First-principles data

Ru2PSb [Pmn21], (010) surface, 19.4 Å film
functional: PW91
D(E) averaged from about 0.2 eV below to about 0.2 eV above EF: 0.705 states/eV per atom

CdMgS4Zn2 [P3m1], neutral sulfur interstitial, +1.5% biaxial strain in the (0001) plane, 32-atom supercell
functional: HSE06@PBE
theoretical largest energy gap near the Fermi level: 2.276 eV
theoretical electronic gap between occupied and empty levels: 2.276 eV

quartz-type GeO2, (0001) surface plane, 11.4 Å thick
functional: HSE06@PBE
theoretical smallest direct gap: 5.440 eV
experiment: bulk GeO2 (hexagonal, quartz type, P3121): band gap 6.6 eV

HgSe2Zn [R3m], (11-20) surface plane, 8.3 Å thick
functional: LDA
theoretical smallest direct gap: 1.089 eV

As2In6P3Sb [P31m], carbon at the phosphorus position, 1/9 substitution
functional: PBEsol
substitution energy: 3.1 eV

MoS8W3 [Pmm2]
functional: HSE06@PBE
theoretical largest energy gap near the Fermi level: 1.329 eV
theoretical electronic gap between occupied and empty levels: 1.329 eV
experiment: Mo0.25W0.75S2 (alloy, P63/mmc): optical gap 1.9 eV (1 layer, reflectance contrast at room temperature)

Cu2CdSnO4 [C2/m], (010) surface, 4.9 Å film
functional: MACE-MPA-0 (machine-learned potential)
E_surf: 0.8 J/m2

HfO2 [P4_2/nmc], (100) surface plane, 7.1 Å thick
functional: PBE
remark: doubtful: it includes the strain energy of another functional's geometry
E_surf: 1.2 J/m2

AlCu2InO4 [C2/m], (010) surface plane, 6.0 Å thick
functional: LDA
theoretical smallest direct gap: 0.521 eV

tetragonal Si2W, neutral tungsten vacancy, 27-atom supercell
functional: RPBE
D(E) averaged from about 0.4 eV below to about 0.4 eV above EF: 0.155 states/eV per atom

hcp Al [P63/mmc], (10-10) surface, 12.4 Å film
functional: PBEsol
work function Φ: 4.3 eV
experiment: Al (Fm-3m): work function 4.1 eV (typical value)

Al2GaInN4 [P1]
functional: PBE
average distance from In to its 4 nearest neighbors: 2.133 angstrom

C54 TiSi2 [Fddd], (001) surface, 6.4 Å film
functional: PBE
E_surf: 1.9 J/m2

La2O5Si [P2_1/c], indium at the silicon position, 1/4 substitution
functional: RPBE
cell spin magnetic moment: 1 μ_B
largest on-site spin moment: 0.337 μ_B

vacancy-ordered double perovskite Cl6Cs2Pb, (110) surface plane, 3.8 Å thick
functional: PBE
⟨dNN⟩: 2.794 angstrom
separation of the film's two opposite outermost atomic planes: 3.601 angstrom
closest atom–atom distance: 2.589 angstrom

tetragonal InSe2Tl, (101) surface plane, 5.2 Å thick
functional: PBEsol
E_surf: 0.2 J/m2